Calculated properties

Experiment gives LiNbO3 (R3c) an optical gap of 3.68 eV (direct, stoichiometric composition). Calculations on ferroelectric LiNbO3 (R3c) with r²SCAN+D3(BJ) yield a computed widest band gap in the vicinity of the Fermi level of 4.088 eV and a computed electronic gap between occupied and empty levels of 4.088 eV.

With DFT-PBEsol, we obtain for the (1 1 0) SrPtO3 surface (Cmcm, #63) (film 6.1 angstroms in thickness) a vacuum work function of 4.31 eV.

With DFT-HSE06, we obtain for HfSn2GeO8 (Cm, #8) a computed widest band gap in the vicinity of the Fermi level of 4.236 eV and a computed electronic gap between occupied and empty levels of 4.236 eV.

With DFT-r2SCAN, we obtain for the (0 0 1) Sc2Ti2CBi2 surface (I4/mmm, #139) (film 14.9 angstroms in thickness) a vacuum work function of 3.09 eV.

Calculations on the (1 1 0) In8Sn3 surface (C2/m, #12) (film 4.3 angstroms in thickness) with WC (remark: doubtful) yield a DOS within ~0.2 eV of EF of 0.489 states/eV per atom.

With DFT-r2SCAN, we obtain for a (10-10) slab of Ba5Ca (~13 Å slab cut parallel to {11-20} of the hexagonal parent structure, with Mg occupying the outermost Ba sites) a vacuum work function of 3.08 eV.

With DFT-r2SCAN, we obtain for WCo4Al (P-3m1, #164) an enthalpy of formation of -0.04 eV/atom.

When WS2 (single layer, P63/mmc) is measured, the hole mass is 0.39 m_e (monolayer, film, 300 K, parabolic fit of ARPES bands). With GLLB-SC, we obtain for 2H-WS2 a harmonic mean of the directional hole effective masses of 0.693 m₀.

Calculations on the (11-20) Rb2YScS4 surface (P-3m1, #164) (film 3.9 angstroms in thickness) with DFT (LDA) yield an electron affinity of 2.66 eV.

Calculations on CsRb3OBr2 (Immm, #71) with MACE-MPA-0 (machine-learned potential) (remark: doubtful: the cell and its end members may not have kept one structure) yield an E_mix (ref. Rb4OBr2 and Cs4OBr2, both I4/mmm) of 17.41 meV atom⁻¹.

With HSE03, we obtain for the (0 0 1) NbRh surface (P2/m, #10) (film 11.3 angstroms in thickness) a DOS within ~0.2 eV of EF of 0.633 states/eV per atom.

Calculations on the (110) surface of Cs2AgGaCl6 (Fm-3m) (14.3 Å film) with DFT-HSE06 yield an electron affinity of 4.50 eV.